First-principles data

Within PBEsol, a free-standing 2D crystal of ZnWO4 (-1% in-plane biaxial strain) is found to have an energy relative to the unstrained structure of 2.878 meV per atom and an avg. in-plane σ_2D (tension > 0) of -1.737 N/m.
Within r2SCAN+rVV10, ordered W0.5Mo0.5S1.5Se0.5 (space group #8) (under biaxial strain of +1.5% in the (100) plane) is found to have a calculated min. direct gap of 1.292 eV.
ordered MoS1.75Se0.25 (space group #156) (under biaxial strain of -4.5% in the (0001) plane) was studied in GFN1-xTB (tight binding) (remark: doubtful: it relaxed to a cell whose proportions differ from the given one's by over 8%), where its energy relative to the unstrained structure equals 45.56 meV per atom and its average of the two in-plane principal stresses (tension taken as positive) equals -9.650 GPa.
TiSSe (space group #160) was studied in PBE+D3(BJ), where its V/N equals 19.7 Å3/atom.
Within r2SCAN, a free-standing 2D crystal of ordered In0.5Ga0.5Se is found to have an average two-dimensional elastic modulus E_2D of 62.60 N/m.
cubic BaTiO3 (under biaxial strain of -1.5% in the (001) plane) was studied in PBEsol, where its effective mass of electrons equals 0.55 m_e. When unstrained BaTiO3 (phase not stated) is measured, the electron mass is 10 m_e (smallest effective mass, slightly oxygen-deficient).
A free-standing 2D crystal of ordered TiS0.5Se1.5 (uniaxial strain of +1.5% in the sheet plane, transverse to the shortest primitive vector) was studied in PBEsol (remark: doubtful), where its electronic DOS in a window of about ±0.2 eV centered on the Fermi energy equals 0.224 states/eV per atom.
Zr4CAs4 (space group I4/mmm) was studied in MACE-MPA-0+D3(BJ) (machine-learned potential), where its V/N equals 25.4 Å3/atom.
ordered Sn0.5Ge0.25Si0.25Te2 (space group #47) was studied in PBE, where its formation energy equals 0.19 eV per atom.
Within WC, B2AsSb (space group P-4m2) is found to have a calculated min. direct gap of 0.979 eV.
Within PBE, Bi3Sb2Te5 (space group #166) (at 1.5 GPa) is found to have an electronic DOS in a window of about ±0.2 eV centered on the Fermi energy of 0.536 states/eV per atom.
Ta3SnO6 (space group #193) was studied in MACE-MPA-0 (machine-learned potential) (remark: without LO-TO splitting), where its highest-frequency Γ mode without LO–TO splitting equals 565 cm-1.
Within PET-OMat-S (machine-learned potential), Hf2WMo2C5 (space group R-3m) (-3% biaxial strain in the (0001) plane) is found to have an energy relative to the unstrained structure of 32.64 meV per atom and an average of the two in-plane principal stresses (tension taken as positive) of -16.06 GPa.
Within RPBE, Y2Al3BN6 (space group #156) (same cell size and shape as Sc2Al3BN6) is found to have an effective mass of electrons of 0.32 m_e.
Within vdW-DF-cx, Sb2Te3 (space group #15) (at 2 GPa) is found to have a calculated energy gap of 0.00 eV. In experiments on Sb2Te3 (R-3m) at ambient pressure, the band gap is 0.28 eV.
Within PBE, ordered Mg0.5Cd0.25Zn0.25S (space group #121) (under biaxial strain of -1.2% in the (001) plane) is found to have a static dielectric constant κ of 8.0.
Within PET-OMat-S (machine-learned potential), smithsonite (ZnCO3) (under biaxial strain of -1.5% in the (10-10) plane) is found to have a V/N of 9.6 Å3/atom. Experimentally, unstrained ZnCO3 (R-3c) has a volume of 9.39 Å³/atom (diffraction).
Within PBE, L12 ScIr3 is found to have a V/N of 15.3 Å3/atom.
Au (space group Fm-3m) was studied in PBEsol, where its V/N equals 17.0 Å3/atom. In the lab, it shows a volume of 16.88 Å³/atom (293 K, diffraction).
NiAs-type MnSe was studied in r2SCAN, where its V/N equals 19.7 Å3/atom. Experimentally, MnSe (P63mc) has a volume of 24.70 Å³/atom (diffraction).
RhCu (space group #221) (at 12 GPa) was studied in PW91, where its V/N equals 12.5 Å3/atom.
Within LDA, PtS2 (space group #164) (under biaxial strain of +1% in the (0001) plane) is found to have an energy relative to the unstrained structure of 2.833 meV per atom and an average of the two in-plane principal stresses (tension taken as positive) of 2.735 GPa.
Within PBE, PbBaZr2O6 (space group #123) (+1% axial strain in the [100] direction) is found to have a V/N of 15.0 Å3/atom.
GaAl2P3 (space group #156) (under biaxial strain of -1.6% in the (0001) plane) was studied in GFN1-xTB (tight binding), where its V/N equals 21.2 Å3/atom.